First-principles data

Crystal; Space group; Case; Method; Remark; Result; measured
hexagonal InTe; P63/mmc; -2.4% biaxial strain in the (0001) plane; HSE06@PBE; -; calculated minimum direct band gap 1.322 eV; InTe (P63/mmc): band gap = 1.8 eV (film, 2 layers, scanning tunnelling spectroscopy)
B20 PtAl; P213; -; MACE-MPA-0 (machine-learned potential); -; volume 14.7 Å³ per atom; -
AlB2-type YB2; -; -3% uniaxial strain along [11-20], other dimensions held; PBEsol; without LO-TO splitting; ω_max(Γ) 691 cm-1; -
half-Heusler TiNiSn; F-43m; +2.25% biaxial strain in the (001) plane, other dimensions held; PBE; -; "average distance from each atom to its closest neighbor 2.615 Å; shortest Ni–neighbor distance in the first coordination shell 2.615 Å; longest center-to-vertex distance in the Ni coordination polyhedron 2.615 Å"; -
Ta2PdS6; -; two-dimensional crystal, +0.8% biaxial strain in its plane; r2SCAN; -; work function Φ 5.56 eV; -
VTaO4; P-4m2; -; PBE; -; magnetic moment 0.33 μ_B/atom; -
Ge2ZrTiO6; I4mm; -; mBJ; -; hole effective mass (harmonic mean over directions) 0.750 m_0; -
monoclinic IrPt2PdSi4; Pm; -1.5% uniaxial strain along [001]; PBE; -; "lattice constant a 5.570 Å; cell parameter along the b axis 3.613 Å; c-axis lattice parameter 5.947 Å; ρ_calc 11.12 g/cm^3; average distance from each atom to its closest neighbor 2.423 Å; shortest Ir–neighbor distance in the first coordination shell 2.413 Å"; -
hexagonal TiCu; P-6m2; -; BLYP; -; min. optical phonon freq. at Γ (imag. as negative) 104.5 cm-1; -
tetragonal CdHg4Se5; I-4m2; -; r2SCAN+rVV10; -; volume 29.1 Å³ per atom; -
monoclinic Ge7Si5; Cm; -; rev-vdW-DF2; -; calculated E_gap 0.49 eV; -
CaCl2-type CaBr2; Pnnm; -1% uniaxial strain along [010]; PBEsol; -; "min. optical phonon freq. at Γ (imag. as negative) 36.63 cm-1; average ε∞ 3.320; n_avg (long-wavelength limit, mean over directions) 1.822"; -
monoclinic WO3; P21/c; +1.6% uniaxial strain along [001]; PBE; doubtful: the cells may differ in a second way, such as a distortion that only some of them made, so their differences needn't come from the stated change; strain averaged over the two transverse directions -0.631 %; -
orthorhombic SrYPt4C4; F222; -; revPBE; -; volume 14.8 Å³ per atom; -
SbAsP2; P1; +6.75% shear strain between [010] and [100]; LDA; -; min. optical phonon freq. at Γ (imag. as negative) 86.52 cm-1; -
trigonal La2YLuO6; P3m1; +1% uniaxial strain along [0001], other dimensions held; PBE; -; "average distance from each atom to its closest neighbor 2.320 Å; shortest O–neighbor distance in the first coordination shell 2.188 Å; longest center-to-vertex distance in the O coordination polyhedron 3.139 Å"; -
WC; Fm-3m; -1.5% biaxial strain in the (110) plane; PBEsol; -; "ρ_calc 16.13 g/cm^3; average distance from each atom to its closest neighbor 2.140 Å; shortest W–neighbor distance in the first coordination shell 2.140 Å; longest center-to-vertex distance in the W coordination polyhedron 2.171 Å; strain component in the direction normal to (110) 1.345 %"; unstrained WC (P-6m2): density = 15.7 g/cm³ (pore-free)
monoclinic Zr3Ti4N7; C2/m; -; PET-OMAD-S (machine-learned potential); -; min. optical phonon freq. at Γ (imag. as negative) 127.3 cm-1; -
monoclinic Ge4SSe3; Pm; -1% biaxial strain in the (001) plane; rev-vdW-DF2; -; volume 22.6 Å³ per atom; -
cubic CsSnBr3; Pm-3m; on the lattice of CsSnI3; LDA; -; calculated minimum direct band gap 0.818 eV; -
MoCl3; -; two-dimensional crystal; rSCAN; not the ground state; maximum atom-resolved spin moment 0.805 μB; -
ilmenite CdSnO3; R-3; +1.6% uniaxial strain along [0001]; LDA; -; electron effective mass 0.15 m_0; -
tetragonal RuAl2; I4/mmm; -; PBEsol; -; volume 13.7 Å³ per atom; -
trigonal NaGaO2; P3m1; -; r2SCAN+D4; -; calculated minimum direct band gap 0.571 eV; -
trigonal ScGe2InTe5; P3m1; -; LDA; -; volume 27.6 Å³ per atom; -
cubic PbZrO3; Pm-3m; -; PBE; -; formation enthalpy -2.41 eV atom⁻¹; -
CuO; P63/mmc; +3% biaxial strain in the (0001) plane, other dimensions held; PBE+D3(BJ); -; "average distance from each atom to its closest neighbor 1.907 Å; shortest O–neighbor distance in the first coordination shell 1.906 Å; longest center-to-vertex distance in the O coordination polyhedron 1.908 Å"; -
LiCrS2; P-3m1; -; PBE; not the ground state; magnetic moment 0.75 μ_B/atom; -
GaB2N3; P3m1; -; HSE06; -; calculated minimum direct band gap 3.644 eV; -
LaYAl2O6; P4/mmm; -; r2SCAN; without LO-TO splitting; ω_max(Γ) 786 cm-1; -
tetragonal Fe2CoNi; P4/mmm; -2.25% uniaxial strain along [100]; PBE; -; "electronic density of states at the Fermi level N(EF) 1.147 states/eV per atom; ⟨vF⟩ 2.988 10⁵ m/s; spin polarisation near the Fermi level -31.40 %; maximum atom-resolved spin moment 2.483 μB"; -
rhombohedral NiPt; R-3m; +2.4% uniaxial strain along [0001]; PBEsol; -; magnetic moment 0.51 μ_B/atom; unstrained NiPt (disordered, Fm-3m): saturation moment per atom = 0.25 μB (disordered, vibrating sample magnetometer)